First-principles data

In4AsPSb2 (I-4), sheared by +0.75% between the [001] and [110] axes
functional: HSE12s
computed band gap Eg: 0.53 eV

NiNbAs (P-62m)
functional: r²SCAN
cell volume per atom: 14.2 A^3/atom

BaSrZn6In (P-3m1), P-3m1 order with 100% unlike pairs
functional: GGA-PBEsol
enthalpy of formation: -0.19 eV per atom

CdSn2Pb3Te6 (C2/m)
functional: HSE
computed band gap Eg: 0.41 eV

GaNiPt4 (Cmmm), spin polarisation off
functional: r²SCAN
remark: doubtful: it includes the strain energy of another functional's geometry
ΔE relative to the ferromagnetic (FM) start: 120.5 meV per Ni atom

C40 CrSi2 (P6222), [11-20] axis strained uniaxially by -2%
functional: GGA-PBEsol
computed band gap Eg: 0.35 eV
experiment: unstrained CrSi2 (hexagonal C40, P6222): band gap = 0.4 eV (quoted from earlier experiments)

WCuO3F2 (P21/m), pressurized to 16 GPa
functional: r²SCAN
maximum atom-resolved spin moment: 0.739 μB

AlGa2ScN4 (I-4)
functional: r²SCAN-L
cell volume per atom: 11.9 A^3/atom

α-Fe2O3 (R-3c)
functional: r²SCAN
unit-cell parameter a: 5.092 angstrom
c: 13.77 angstrom
volumetric mass density: 5.144 g/cm^3
nearest-neighbor distance averaged over all atoms: 1.966 angstrom
minimum distance from Fe to its nearest neighbors: 1.966 angstrom
distance from Fe to its farthest first-shell neighbor: 2.124 angstrom
experiment: a = 5.033, c = 13.749 Å (rhombohedral), density = 5.26 g/cm³ (hematite, from specific gravity)

Al3NiCoIrZr3 (P-62m)
functional: HSE
remark: doubtful: it includes the strain energy of another functional's geometry
enthalpy of formation: -0.76 eV per atom

Mg8SeTe7 (Pmm2)
functional: HISS
CBM effective mass: 0.23 m_e

TaHf3C4 (Pm-3m)
functional: PET-MAD-S 1.6 (machine-learned potential)
lowest zone-center optical phonon frequency (negative if imaginary): 123.4 cm⁻¹